Simulation summary

Q: What does HSE12s give for Y2CrN (space group No. 166) (+1.5% (0001) biaxial strain)?
A: The theoretical bandgap is 0.00 eV.

Experimentally, AuIn2 (Fm-3m) has a band gap of 0 eV (a metal, no gap).
Task: estimate the revTPSS result for AuIn2 (space group Fm-3m).
Answer: theoretical bandgap 0.00 eV